Computed values

crystal, symmetry, case, method, remark, result, expt.
In7GaP8, Fmm2, "neutral P-on-In antisite (site 2 of 3), 32-atom cell", PBEsol, -, theoretical energy gap between occupied and unoccupied states 0.037 eV, -
ordered MgHf0.75Zr0.25RhGa, "P-43m, cubic", -, rSCAN, doubtful: it includes the strain energy of another functional's geometry, enthalpy of mixing ΔH_mix from the F-43m end members MgHfRhGa and MgZrRhGa -0.406 meV atom⁻¹, -
B2 Mo0.5W0.5, "Pm-3m, cubic", "Pb atom occupying a Mo lattice site, 25% Pb", r2SCAN, -, DOS within ~0.4 eV of E_F 0.822 states/eV per atom, -
HfNbCS, "P-6m2, hexagonal", "Ta atom occupying a Nb lattice site, 1 in 8", rev-vdW-DF2, doubtful: it includes the strain energy of another functional's geometry, energy of substitution 0.1 eV, -
Sc2Ru3Al, Cmmm, -, r2SCAN+SOC, -, ΔH_f -0.6 eV/atom, -
cubic TiC, -, -, MACE-MPA-0 (machine-learned potential), -, modulus of rigidity (Hill average) 204.0 GPa; aggregate Young's modulus Y (VRH) 490.5 GPa; C11 604.6 GPa; C12 109.6 GPa; C44 179.2 GPa; Voigt-Reuss-Hill Poisson ratio ν_VRH 0.202, "shear modulus 182 GPa (cubic, polycrystal, 293 K, isotropic average from single-crystal data), Young's modulus 460 GPa (sound velocity), C11 500 GPa (cubic, single crystal, 298 K), C12 113 GPa, C44 175 GPa (NaCl structure), Poisson's ratio 0.182 (rock salt)"
Sn3AsTe2, "I4/mmm, tetragonal", -, r2SCAN, doubtful, DOS within ~0.2 eV of E_F 0.391 states/eV per atom, -
ZrV3C4(11-20) surface, "R-3m, rhombohedral", 7.5 Å film, HSE06, -, workfunction 3.7 eV, -
Fe2PtNi, "I4/mmm, tetragonal", "Zn atom occupying a Fe lattice site, 1 in 16", PBEsol, doubtful, total spin moment m_s of the cell 47.52 Bohr magnetons, -
Cr3Si-type Nb3Si, -, "Pt atom occupying a Nb lattice site, 1 in 24", HSE06, -, energy of substitution -1.7 eV, -
Cs2UO4(100) surface, "I4/mmm, tetragonal", 4.4 Å film, PBEsol, -, E_vac − E_CBM 1.8 eV, -
Mg4RhAu2Ag, R-3m, -, PBEsol, -, DOS within ~0.4 eV of E_F 0.328 states/eV per atom, -
ordered Hf0.5Ti1.5Al, "P-3m1, trigonal", -, r2SCAN, -, a-axis length 4.598 Å; c 5.654 Å, -
MoIr2Co(100) surface, "I4/mmm, tetragonal", 3.8 Å film, r2SCAN+rVV10, -, theoretical energy gap 0.0 eV, -
MnFe, "P-6m2, hexagonal", "Mo atom occupying a Fe lattice site, 1 in 18", r2SCAN, -, DOS within ~0.4 eV of E_F 1.163 states/eV per atom, -
KSrRhH6(110) surface, "F-43m, cubic", 10.8 Å film, mBEEF, -, VBM depth below vacuum 5.4 eV, -
BaMn2Ge2, I4/mmm, "(100) surface, 4.0 Å film", r2SCAN, doubtful: it includes the strain energy of another functional's geometry, specific surface energy 1.0 J m⁻², -
W2MoVSe8, "Pmm2, orthorhombic", "neutral vacant W site (site 1 of 2), 24-atom cell", rVV10, -, DOS within ~0.4 eV of E_F 0.672 states/eV per atom, -
NbW3S5Te3, P3m1, "P substituting for S (site 3 of 5), 1 in 15", rVV10, -, energy of substitution 1.3 eV, -
La5NS4, C2/m, "Gd substituting for La (site 2 of 3), 1 in 15", r2SCAN, -, energy of substitution 0.3 eV, -
Zr6RuIn, R-3, "neutral In interstitial, 32-atom cell, from the pure elements", r2SCAN, -, formation energy 1.3 eV, -
ordered Hf0.5Ti0.5Si2, "F222, orthorhombic", "neutral antisite Ti on the Hf sublattice, 36-atom cell, from the pure elements", PBEsol, -, formation energy -0.2 eV, -
ZrTe, "P-6m2, hexagonal", "I atom occupying a Te lattice site, 1 in 18", optB88-vdW, -, DOS within ~0.4 eV of E_F 0.354 states/eV per atom, -
CaLaPt4, "F-43m, cubic", "neutral antisite Ca on the La sublattice, 24-atom cell, from the pure elements", r2SCAN+SOC, -, formation energy 0.6 eV, -